First-principles data

* Cd2ZnTe3 (No. 6): DFT (LDA) orientationally averaged effective hole mass (harmonic average) 0.138 m_0
* Si3Ge2Sn (11-20) (No. 156), 6.0 Å slab, dangling bonds saturated with H: DFT (PBEsol) EA 3.38 eV
* Sc4AlInN6 (010) (No. 12), 4.7 Å thick film: DFT (r2SCAN) mean NN distance 2.130 Å, film thickness (nucleus to nucleus) 2.965 Å, shortest interatomic contact 2.088 Å
* Mg2CdZn3O6 (10-10) (No. 157), 5.0 Å thick film: DFT (LDA) (remark: doubtful: it includes the strain energy of another functional's geometry) γ_surf 1.55 J/m²
* RhCo (100) (No. 12), 8.3 Å thick film: DFT (PBEsol) vacuum work function 5.19 eV
* ordered Mg0.5Zn0.5O (No. 166), neutral O vacancy (next to 6 Mg), 32-atom host supercell, chemical potentials taken from the elemental phases: DFT (PBE) defect formation energy 6.56 eV
* YSc3Al2N6 (Pm): PET-MAD-S 1.6 (machine-learned potential) G_VRH 95.88 GPa, E_VRH 234.9 GPa, maximum zone-centre phonon frequency ω_max of the modelled cell 751.0 1/cm, alloy formation enthalpy from the P2/m parent compounds YSc5N6 and YAl5N6 77.02 meV/atom, Poisson's ratio (Voigt–Reuss–Hill average) 0.225, longitudinal acoustic velocity (polycrystalline average) 7.898 km/s
* Hf3CN2 (Immm): DFT (PBEsol) (remark: doubtful: it includes the strain energy of another functional's geometry) heat of formation -1.69 eV per atom
* Na4MnFeCl8 (No. 10): DFT (PBEsol) heat of formation -1.43 eV per atom
* tantalum(IV) sulfide (TaS2) (No. 166), free-standing 2D crystal, 1-layer slab: DFT (PBE) mean density of states in a window of roughly ±0.2 eV centred on E_F 0.475 states/eV per atom
* Ge9Sn (R3m), neutral Ge vacancy (site 4 of 9), 30-atom cell: DFT (PBE) mean density of states in a window of roughly ±0.4 eV centred on E_F 0.235 states/eV per atom
* ordered Zr0.5Ti0.5SSe (No. 156), S-site As (next to 3 Ti), 1 out of 8: r2SCAN+D3(BJ)-ATM (remark: doubtful) energy of substitution 2.22 eV
* YSc2N3 (010) (No. 71), 6.9 Å thick film: DFT (LDA) IP 3.35 eV
* palladium monosilicide (PdSi), (100)-cut slab, roughly 11 angstroms thick: DFT (PBE) vacuum work function 4.84 eV
* ordered PbS0.5Se0.5 (110) (No. 123), 12.0 Å thick film: DFT (PBE) EA 3.37 eV
* Hf5NbN6 (100) (No. 12), 9.5 Å thick film: DFT (PBEsol) γ_surf 2.98 J/m²
* Cd5S2SeTe2 (R3m): Stillinger-Weber (force field) second-order elastic constant C44 26.13 GPa, Poisson's ratio (Voigt–Reuss–Hill average) 0.270, longitudinal acoustic velocity (polycrystalline average) 3.929 km/s, transverse acoustic velocity v_T in polycrystalline form 2.207 km/s, Debye temperature (elastic) 238.4 K
* orthorhombic manganese phosphide: rVV10 magnetization M 0.68 μB per atom; vs lab value: net moment = 0.645 μB/atom (roughly, in the ferromagnetic phase, which becomes helical below 50 K)
* CsAuTe (No. 51), Te-site Sb, (001)-oriented, in-plane biaxial strain of -2.4%, 1 of 8 sites doped: DFT (PBEsol) energy of substitution 1.38 eV
* CoNiGeSi, (001)-cut slab, thickness ≈ 9 Å, indices referred to the ordered cell, Ru substituted for the outermost Co: DFT (PBEsol) vacuum work function 4.50 eV
* ordered Al0.75Ga0.25N (No. 221): hybrid DFT (HSE06) computed largest gap near E_F 3.285 eV, computed E_gap (HOMO-LUMO) 3.285 eV; vs lab value: Al0.75Ga0.25N (alloy, P63mc): band gap = 5.2 eV (film, doped, 295 K, photoluminescence)
* ordered GeS0.5Se0.5 (No. 31), Se-site Br, (010) biaxial strain ε_∥ = +2.4% (ordered-cell indexing), 12.5% Br: rev-vdW-DF2 length of lattice vector a 3.877 Å, cell length b 10.68 Å, c 4.458 Å, average nearest-neighbor distance at the 3-coordinate dopant site 2.947 Å, ΔV_atom/V_atom 0.279 %
* PbSn4 (No. 119): DFT (PBEsol) second-order elastic constant C44 21.81 GPa
* thallous oxide (Tl2O) (No. 166), free-standing 2D crystal, 4L: r2SCAN+D3(BJ) EA 3.85 eV